N12 gives IrCu2Ni (I4/mmm) a magnetic moment of 0.13 μB/atom.
WC gives chalcopyrite AgAlSe₂ (#122) a V/N of 24.1 Å³ per atom. In experiments on it, the volume is 23.83 Å³/atom (diffraction).
GGA-PBEsol gives Ni₈Mg (#139) a V/N of 10.9 Å³ per atom.
SCAN predicts that r-BN (R3m) has a harmonic mean of the directional hole effective masses of 0.923 mₑ.
GGA-PBEsol predicts that Co₂N (#136) has a DOS within ~0.2 eV of EF of 0.882 states/eV per atom.
MACE-MPA-0 (machine-learned potential) gives Pd₂Cu₃In₂ (#12) (fixed Pd₂Au₃In₂ cell) a Voigt–Reuss–Hill shear modulus of 10.74 GPa, an E_VRH of 29.07 GPa, a ν (Hill average) of 0.353, a vL (polycrystal) of 2.392 km/s, a transverse acoustic velocity vT in polycrystalline form of 1.141 km/s and a Debye characteristic temperature from elastic data of 145.2 K.
MACE-MPA-0 (machine-learned potential) gives Co₉AuSn₂ (#164) an E_f of 0.18 eV atom⁻¹.
WC gives Pb2Cd2SSe3 (Cm) (at 4.5 GPa) a harmonic mean of the directional hole effective masses of 0.421 mₑ.
BEEF-vdW predicts that Hf₅Ni₃ (#123) has a DOS within ~0.2 eV of EF of 0.923 states/eV per atom.
HSE06+D3(BJ) gives PoSe₂ (#12) (remark: doubtful) a harmonic mean of the directional hole effective masses of 0.227 mₑ.
HSE06 hybrid DFT predicts that FeCo4Ni (P6/mmm) (on the lattice of FeCo4Pt) has a magnetic moment of 1.93 μB/atom.
GGA-PBE gives Mn₃IrSi (#19) a largest on-site spin moment of 2.990 Bohr magnetons. As measured, Mn3IrSi (P213) has an ordered moment of 2.92 μB (for Mn, 5 K, powder neutron diffraction).
rev-vdW-DF2 gives AlInSi2Te6 (P312) (remark: doubtful) an average electron effective mass of 0.22 mₑ.
DFT-LDA gives Co₂NiCu (#99) an orbital magnetic moment of the most magnetic element of 0.069 Bohr magnetons.
HSE06 hybrid DFT predicts that ZnS (#221) has a V/N of 16.0 Å³ per atom. As measured, ZnS (10-layer polytype, P63mc) has a volume of 19.76 Å³/atom (diffraction).
SevenNet-l3i5 (machine-learned potential) gives ordered Si₁.₅Ge₀.₅C (#8) ((001)-plane biaxial strain: -0.75%) an energy difference ΔE with respect to the unstrained lattice of 0.733 meV/atom and a mean in-plane stress σ∥ (positive = tensile) of -1.149 GPa.